Calculations on ZrMn3CoCu (R3m, rhombohedral) with AM05 yield a computed band gap of 0.00 eV.
With HISS, we obtain for KRb2Cu3AsP (R3m, rhombohedral) a computed band gap of 2.30 eV.
Calculations on WTiSiC3 (P3m1, trigonal) with HISS yield a computed band gap of 0.00 eV.
Calculations on La2Pt4ZnAg3 (C222, orthorhombic) (-2% biaxial strain in the (100) plane) with rev-vdW-DF2 yield a computed band gap of 0.00 eV.
With RS-DDH, we obtain for Pb3SnO6 (R-3) a computed band gap of 1.82 eV.
Calculations on RbBaSbCl6 (P312, trigonal) with MS-B86bl yield a computed band gap of 3.86 eV.
With PBEsol, we obtain for Co2ZrGe2 (I4/mmm, tetragonal) (-0.8% biaxial strain in the (110) plane) a computed band gap of 0.00 eV.
With LC-ωPBE+SOC, we obtain for PbTe (lead monotelluride) (P6_3/mmc, hexagonal) (+1.2% biaxial strain in the (11-20) plane) a computed band gap of 3.04 eV. When unstrained PbTe (rock salt, Fm-3m) is measured, the band gap is 0.19 eV (4 K, earlier experiment).
Calculations on LaZnAl2Si (Fmm2, orthorhombic) with PBEsol yield a computed band gap of 0.00 eV.
Calculations on InGaPAs (R3m) (-4.5% biaxial strain in the (0001) plane, other dimensions held) with PBEsol yield a computed band gap of 0.25 eV.
With rVV10, we obtain for Tl2Ga2Se3Te (R3m, rhombohedral) (remark: doubtful: the gap is so narrow that the bands may be crossed or inverted) a computed band gap of 0.06 eV.
Calculations on Ga4N2PSb (Cm, monoclinic) with HSE06 yield a computed band gap of 0.00 eV.
Calculations on SnSi3 (P-4m2, tetragonal) (at 1 GPa) with GLLB-SC yield a computed band gap of 0.38 eV.
With DD-RSH-CAM, we obtain for SrHfO3 (R-3c) a computed band gap of 7.09 eV. Experiment gives SrHfO3 (cubic perovskite, Pm-3m) a band gap of 6.1 eV.
Calculations on Sn3AsO4F3 (R3, rhombohedral) (on the lattice of Sn3PO4F3) with r²SCAN (remark: doubtful: two programs disagree under PBEsol) yield a computed band gap of 3.87 eV.
With HSE06, we obtain for Ga2BP3 (P3m1) (-2.25% biaxial strain in the (0001) plane) a computed band gap of 1.32 eV.